Computed values

Q: What does r2SCAN+rVV10 give for PdTeS in No. 7?
A: The formation energy is -0.3 eV/atom.

Task: estimate the r2SCAN+U result for FeGa₂CrO₆ in No. 7.
Answer: mean atomic volume 10 Å³/atom

Task: estimate the r2SCAN+D4 result for PBrCl8 in Imm2.
Answer: formation energy -0.5 eV/atom

Task: estimate the r2SCAN+U fit to orders, Monte Carlo result for Sr₂La₂Ni₂O₇ in No. 12 (transition: Néel).
Answer: T_N from exchange constants fitted to spin-configuration energies 129 K

In experiments on Li4P2S6 (P321), the volume is 17.53 Å³/atom (298 K, diffraction).
Q: What does r2SCAN+rVV10 give for Li4P2S6 in P-31m?
A: The mean atomic volume is 17 Å³/atom.

Measurements on HgSO4 (Pmn21) find a formation enthalpy of -166.6 kcal/mol (291 K).
Task: estimate the r2SCAN meta-GGA result for HgSO₄ in No. 31.
Answer: formation energy -1.1 eV/atom

Q: What does r2SCAN meta-GGA give for Th₂NbVN₆ in No. 146?
A: The ε_∞ (r2SCAN) is 12.71.

Task: estimate the r2SCAN meta-GGA result for Hf₃Fe₄Ge₄ in No. 71.
Answer: mean atomic volume 15 Å³/atom